Calculated properties

With HSE12s, we obtain for SSnTe (space group P3m1) a theoretical band-gap energy of 0.00 eV.

Calculations on CuAu-ordered AlAs2Ga (space group P-4m2) with DD-r2SCANH yield a theoretical band-gap energy of 1.89 eV.

Calculations on Ru2Si (space group Fm-3m) with DFT-HSE06 yield a theoretical band-gap energy of 0.00 eV.

Calculations on strontium zinc oxide (space group P3_121) (constrained to the BaZnO2 lattice) with vdW-DF-cx yield a theoretical band-gap energy of 2.10 eV. Measurements on SrZnO2 (Pnma) find a band gap of 3.95 eV (nanostructure, optical absorption edge).

Calculations on SrAgZn2Ga (space group Imm2) (on the lattice of SrMgZn2Ga) with DFT-PBEsol yield a theoretical band-gap energy of 0.00 eV.

With DFT-HSE06, we obtain for Mg2SeTe (space group R3m) (-3.6% biaxial (0001) strain at constant perpendicular cell length) a theoretical band-gap energy of 2.64 eV.

With DFT-HSE06, we obtain for Mg2AgInSe4 (space group I-42m) (-0.75% biaxial strain in the (100) plane) a theoretical band-gap energy of 2.18 eV.

Calculations on Cs2Sb2Sn (space group Ibam) with DFT (LDA) yield a theoretical band-gap energy of 0.49 eV.

Calculations on magnesium sesquicarbide (space group C2/m) (+3.6% [001] uniaxial strain) with DD-RSH-CAM yield a theoretical band-gap energy of 2.28 eV.

With DFT-HSE06, we obtain for GaRuZr (space group P-62m) a theoretical band-gap energy of 0.00 eV.

Calculations on CsSbZn (space group P6_3/mmc) with DFT-HSE06 yield a theoretical band-gap energy of 1.15 eV.

Calculations on AuCa2P2Pt (space group P-6m2) ((001) in-plane biaxial strain of +1.5%) with PBEsol+SOC yield a theoretical band-gap energy of 0.00 eV.

Calculations on Cl6InSeTl (space group I-4) with DD-RSH-CAM yield a theoretical band-gap energy of 3.54 eV.

With DFT (LDA), we obtain for Hg6S3Se2Te (space group P3m1) a theoretical band-gap energy of 0.00 eV.

Calculations on Ba6Se3TeS2 (space group C2/m) (-3% biaxial strain in the (001) plane) with DFT-HSE06 yield a theoretical band-gap energy of 2.49 eV.

With DFT-PBEsol, we obtain for Ca2FeO3 (space group Immm) (constrained to the Sr2FeO3 lattice) a theoretical band-gap energy of 0.00 eV.

Calculations on TaV2 (space group I4/mmm) (constrained to the ZrV2 lattice) with DFT-PBEsol yield a theoretical band-gap energy of 0.00 eV. In the lab, unstrained TaV2 (C-15, Fd-3m) shows a band gap of 0 eV (a metal, no gap).

With DFT-PBEsol, we obtain for CoFeMnSn (space group Pmmm) a theoretical band-gap energy of 0.00 eV.

Calculations on Al2AsGaP2 (space group Cm) with DFT-PBEsol yield a theoretical band-gap energy of 1.35 eV.

With DFT (LDA), we obtain for L12 titanium trialuminide ((001) in-plane biaxial strain of +1%) a theoretical band-gap energy of 0.00 eV. In experiments on unstrained TiAl3 (phase not stated), the band gap is 0 eV (metallic, no gap).

Calculations on Bi2O8SrZr (space group C2/m) with DFT-HSE06 yield a theoretical band-gap energy of 1.69 eV.

Calculations on LaNiZn (space group P4/nmm) (constrained to the LaNiAl lattice) with HISS yield a theoretical band-gap energy of 0.00 eV.

Calculations on BiCuK3MgO6 (space group C2) with DFT-HSE06 yield a theoretical band-gap energy of 2.88 eV.

With GLLB-SC, we obtain for GaAl5P6 (space group Pmm2) a theoretical band-gap energy of 2.72 eV.

Calculations on wurtzite boron phosphide (+2% [11-20] uniaxial strain) with rMGGAC yield a theoretical band-gap energy of 1.21 eV. Measurements on unstrained BP (F-43m) find a band gap of 2.0 eV (298 K).

With DD-r2SCANH, we obtain for AlB3N4 (space group P-4m2) (under 3 GPa pressure) a theoretical band-gap energy of 5.51 eV.

Calculations on HgSe2Te4Zn5 (space group P3m1) with DFT-HSE06 yield a theoretical band-gap energy of 1.21 eV.

Calculations on Ge2Mo3Zr (space group I4mm) with DFT-HSE06 yield a theoretical band-gap energy of 0.00 eV.

With DFT-HSE06, we obtain for Z-phase TaCrN (space group P4/nmm) (-0.75% biaxial strain in the (001) plane) a theoretical band-gap energy of 0.00 eV.

With DD-r2SCANH+SOC, we obtain for strontium metavanadate (space group C2/m) a theoretical band-gap energy of 5.94 eV.

Calculations on CGe2Si2Sn3 (space group Amm2) with DFT (LDA) yield a theoretical band-gap energy of 0.00 eV.

Calculations on CsKAg2O4 (space group C2) (-3% biaxial strain in the (001) plane, other dimensions held) with DFT-PBEsol yield a theoretical band-gap energy of 1.26 eV.